First-principles data

Within r2SCANh, magnesium thioaluminate (space group Fd-3m) is found to have a calculated minimum direct band gap of 3.62 eV and a mass per unit volume of 2.61 g/cm3. When MgAl2S4 (Pnma) is measured, the band gap is 4.14 eV (single crystal, 300 K, optical energy gap). The (010) surface of CsMn4AsS3 (space group Cmcm) was studied in r2SCAN meta-GGA, where its E_vac − E_VBM equals 3.02 eV. Within r2SCAN+rVV10, ZrSnO3 (space group Pca21) is found to have an E_f of -2.80 eV atom⁻¹. Within r2SCAN meta-GGA, SrAgNbO4 (space group Pc) is found to have a mass per unit volume of 5.70 g/cm3, an energy relative to the most stable decomposition products of 25 meV/atom and a cohesive energy per atom of 5.73 eV atom⁻¹. Within GGA-PBEsol, B2 nickel monoaluminide (space group Pm-3m) is found to have an E_f of -0.67 eV atom⁻¹. Experiment gives it a formation enthalpy of -118.4 kJ/mol, or -0.6136 eV/atom (cubic, 298 K). TiGeRuO6 (space group Pmn21) was studied in r2SCAN meta-GGA, where its E_f equals -2.06 eV atom⁻¹. Sc6Ge (space group P21) was studied in r2SCAN meta-GGA, where its mass per unit volume equals 3.50 g/cm3, its energy relative to the most stable decomposition products equals 61 meV/atom, its cohesive energy per atom equals 4.30 eV atom⁻¹ and its density of states at the Fermi level equals 0.75 per eV per atom. Within r2SCAN meta-GGA, CrScFeYN4 (space group Cmmm) is found to have a largest atom-resolved magnetic moment of 3.09 Bohr magnetons, a net magnetization of 0.14 T, an abs(P(EF)) of 71 % and an E(lowest non-FM order) − E(FM) of -125 meV per magnetic atom.